Compound  Symmetry  Case  Theory  Remark  Result  experiment
Na₂CdPbO₄  I4̄2m, no. 121  -  DFT (PBEsol)  -  c33 77.81 GPa; c44 21.99 GPa; isotropic Poisson ratio (VRH) 0.411  -
Ag₂CuAl₃  P3̄m1, no. 164  -  PET-OMat-S (machine-learned potential)  -  lowest zone-centre optic mode frequency (negative when imaginary) 48.43 cm^-1  -
Ti4CuAl3  P4/mmm  -  r2SCAN meta-GGA  -  phonon-limited basal-plane resistivity at 300 K 19.26 micro-ohm cm; phonon-limited resistivity along the c axis at 300 K 54.30 micro-ohm cm; λep 0.284; conduction-electron mean free path at 300 K 6.305 nm  -
Mg₂Ga₂S₂Se₃  P3̄m1, no. 164  -  DFT-LDA  -  lowest zone-centre optic mode frequency (negative when imaginary) 34.56 cm^-1  -
rhombohedral BN  -  at 1.5 GPa  GFN1-xTB (tight binding)  -  average volume per atom 8 Å3/atom  BN (F-43m) at ambient pressure: volume = 5.91 Å³/atom (diffraction)
Ba₂As₂O₇  Imma, no. 74  -  HSE06 hybrid DFT  -  density ρ 6.254 g/cm³; mean nearest-neighbor separation 1.949 Å; lattice parameter a 7.383 Å; cell length b 10.10 Å; unit-cell parameter c 7.644 Å; mean distance between the arsenic site and the 6 closest atoms 1.900 Å  -
Ni₃ZnSi₂  P6/mmm, no. 191  -  rSCAN  -  computed band-gap energy 0.0 eV  -
Mn₄Al₃Si  P4/mmm, no. 123  +2.25% biaxial strain in the (001) plane, other dimensions held  SCAN+rVV10  -  magnetic moment per atom 1.1 μB/atom  -
TaPtSi  P6₃mc, no. 186  -  DFT (PBEsol)  -  mean density of states in a window of roughly ±0.2 eV centred on EF 0.589 states/eV per atom; isotropic shear modulus μ (Hill approximation) 64.75 GPa; Hill-averaged Young's modulus 176.4 GPa; c11 348.7 GPa; c12 229.8 GPa; c13 160.4 GPa  -
TiPt₆Pd  P4/mmm, no. 123  -  EAM (force field)  -  average volume per atom 15 Å3/atom  -
BaCaAs₁₂  Pm, no. 6  -  PET-OMat-S (machine-learned potential)  -  average volume per atom 25 Å3/atom  -
ZnHg₂Te₃  I4̄m2, no. 119  -  Stillinger-Weber (force field)  -  average volume per atom 32 Å3/atom  -
KN₃  R3̄m, no. 166  -  PET-OMAD-S (machine-learned potential)  -  isotropic shear modulus μ (Hill approximation) 3.75 GPa; Hill-averaged Young's modulus 10.45 GPa; c11 21.92 GPa; c12 7.68 GPa; c13 15.39 GPa; c33 44.24 GPa  -
Ti₆PdPt  Pm3̄, no. 200  -  r2SCAN meta-GGA  -  lattice parameter a 5.032 Å; density ρ 7.673 g/cm³; mean nearest-neighbor separation 2.573 Å; shortest center-to-vertex distance in the Pt coordination polyhedron 2.808 Å; maximum first-shell bond length around platinum 2.808 Å  -
BaPtF₆  R3̄m, no. 166  -  DFT-LDA  -  isotropic shear modulus μ (Hill approximation) 30.71 GPa; Hill-averaged Young's modulus 82.76 GPa; c11 141.9 GPa; c12 64.43 GPa; c13 57.87 GPa  -
PbCdSSe  P3m1, no. 156  -  PET-OMat-S (machine-learned potential)  without LO-TO splitting  maximum zone-center phonon frequency (no LO-TO splitting) 272 cm^-1  -
GdNbO₄  I4₁/amd, no. 141  on the lattice of GdVO4  PBE0  without LO-TO splitting  maximum zone-center phonon frequency (no LO-TO splitting) 989 cm^-1  -
Zr₂Co₂NiPd  C2/m, no. 12  -  DFT-LDA  -  mean density of states in a window of roughly ±0.2 eV centred on EF 1.171 states/eV per atom  -
SnH4  C2/c  at 3 GPa  r²SCAN+D3(BJ)  -  computed minimum direct band gap 4.756 eV  -
In₄Al₂As₃Sb₃  P3m1, no. 156  -  AM05  -  average volume per atom 30 Å3/atom  -
Ta3Ti2W  Cmmm  -  PET-MAD-S 1.6 (machine-learned potential)  without LO-TO splitting  maximum zone-center phonon frequency (no LO-TO splitting) 212 cm^-1  -
Ti₃Sn  Pm3̄m, no. 221  +1% uniaxial strain along [111]  PET-MAD-S 1.6 (machine-learned potential)  without LO-TO splitting  maximum zone-center phonon frequency (no LO-TO splitting) 254 cm^-1  -
BaCaPd  P2₁/m, no. 11  -  r2SCAN meta-GGA  -  formation energy from the elements -0.5 eV per atom  -
Na₅HBr₃F  Cm, no. 8  -  HSE06 hybrid DFT  -  average volume per atom 22 Å3/atom  -